When VNbKCsN4 (space group Pmm2, orthorhombic) (m/n superlattice, m = 2, n = 2) is calculated with DD-RSH-CAM, the calculated E_gap is 1.94 eV.
When Cd0.5Ca0.5O (alloy, Fm-3m) is measured, the optical gap is 2.83 eV. When CaCdO2 (space group P4/nmm) (4 + 4 superlattice) is calculated with HSE06, the calculated E_gap is 1.92 eV.
We ran HSE06 on Y2Cr2In (space group Cmmm) and found that its calculated E_gap is 0.00 eV.
When CrVB2 (space group C2/m, monoclinic) (m/n superlattice, m = 4, n = 4) is calculated with r2SCAN, the calculated E_gap is 0.00 eV.
In experiments on SnSeS (alloy, P-3m1), the band gap is 1.59 eV (nanostructure, diffuse reflectance). When SnSeS (space group Pc, monoclinic) (m/n superlattice, m = 2, n = 2) is calculated with evGW@r²SCAN (remark: doubtful: the k-mesh, or the interpolation on it, may be too coarse), the calculated E_gap is 3.30 eV.
When BaCaAu6Ga2 (space group P4mm) (1 + 1 superlattice) is calculated with HSE06, the calculated E_gap is 0.00 eV.
When Hf6SnGeN2 (space group Amm2) (1 + 1 superlattice) is calculated with MS0, the calculated E_gap is 0.00 eV.
We ran PBEsol+DMFT on AlTiNa2Te4 (space group P-3m1, trigonal) (m/n superlattice, m = 2, n = 2) and found that its calculated E_gap is 0.00 eV.
When Ga2SSe2 (space group I41md, tetragonal) is calculated with MN12-L, the calculated E_gap is 2.11 eV.
We ran HSEsol on LiTlBr2Cl2 (space group P21/m) (2 + 2 superlattice) and found that its calculated E_gap is 2.16 eV.
When Cd3S2Se (space group Cc, monoclinic) is calculated with r2SCAN, the calculated E_gap is 1.33 eV.
We ran PBEsol+DMFT on Hf4Fe3Ir (space group P4/mmm) and found that its calculated E_gap is 0.00 eV.
We ran HSE06 on YCu3AsP (space group P-3m1) (2 + 2 superlattice) and found that its calculated E_gap is 0.00 eV.
When Cu2Co (space group Cmcm, orthorhombic) is calculated with optB88-vdW, the calculated E_gap is 0.00 eV.
We ran TASK on AuAgK2Rb2P2 (space group Pm, monoclinic) (m/n superlattice, m = 2, n = 2) and found that its calculated E_gap is 1.86 eV.
When ZrCrV4C2 (space group C2/m) (2 + 2 superlattice) is calculated with AM05, the calculated E_gap is 0.00 eV.
We ran HSE06 on PtNiGe4 (space group P2/m, monoclinic) (m/n superlattice, m = 1, n = 1) and found that its calculated E_gap is 0.00 eV.
When MoCoTa (space group P-4m2, tetragonal) (m/n superlattice, m = 2, n = 2) is calculated with HISS, the calculated E_gap is 0.00 eV.
When Pb3Sn3S2Te4 (space group Pm, monoclinic) is calculated with r2SCAN, the calculated E_gap is 0.25 eV.
Experimentally, Mo3Ge (Pm-3n) has a band gap of 0 eV (A15, a metal, no gap). We ran PBEsol+DMFT on A15 Mo3Ge and found that its calculated E_gap is 0.00 eV.
When CrMgN2 (space group P63/mmc, hexagonal) is calculated with r²SCAN-L (remark: doubtful: the gap is so narrow that the bands may be crossed or inverted), the calculated E_gap is 0.11 eV.
When GeS2 (phase not stated) is measured, the band gap is 3.4 eV. We ran HSE12s on germanium disulfide (GeS2) (space group P21/c, monoclinic) and found that its calculated E_gap is 3.75 eV.
When SnFeTaLi (space group F-43m, cubic) is calculated with DD-r²SCANH, the calculated E_gap is 1.35 eV.
When a two-dimensional structure of MgCaSbI (bilayer, one layer rotated by 180°, I directly above Ca) is calculated with r²SCAN+D3(BJ), the calculated E_gap is 1.87 eV.